Calculated properties

PBE0 run on 1T-HfSe2 (space group P-3m1), +3.6% shear strain between [11-20] and [0001] finished: computed minimum direct band gap = 2.853 eV; vs experiment: unstrained HfSe2 (1T, P-3m1): smallest direct gap 2.02 eV (reflectivity)
HSE06@PBE run on HfWO5 (space group Pmn21), uniaxially strained by -0.5% along [100] finished: computed minimum direct band gap = 2.532 eV
PBEsol+D3 run on Ga3P2As (space group Imm2) finished: computed minimum direct band gap = 1.462 eV
LDA run on WSTe (space group P63mc) finished: computed minimum direct band gap = 1.491 eV
revPBE run on Ga5AlP3As3 (space group Pmm2), +1% uniaxial strain along [001] finished: computed minimum direct band gap = 1.406 eV
GW (G₀W₀@PBE) run on Ti2CO2 (space group I-4m2), uniaxially strained by +3% along [100] finished: computed minimum direct band gap = 1.701 eV
LDA run on Mg3PAs (space group Pmm2), +1.5% biaxial strain in the (010) plane finished: computed minimum direct band gap = 1.184 eV
GW (G₀W₀@PBE) run on delafossite CuAlO2 (space group R-3m) finished: computed minimum direct band gap = 1.944 eV
HSEsol run on KBiZr2O6 (space group Fm-3m) finished: computed minimum direct band gap = 1.913 eV
HSEsol run on Ruddlesden-Popper Ba3Zr2S7 (space group I4/mmm), (001) plane strained biaxially by -2.4% finished: computed minimum direct band gap = 1.439 eV; vs experiment: unstrained Ba3Zr2S7 (P42/mnm): band gap 1.28 eV (single crystal, 295 K, photoluminescence peak)
PBE run on K2WO4 (space group C2/m), 12 GPa finished: computed minimum direct band gap = 5.047 eV
HSE06@PBE run on TaNbO5 (space group Pmc21) finished: computed minimum direct band gap = 4.638 eV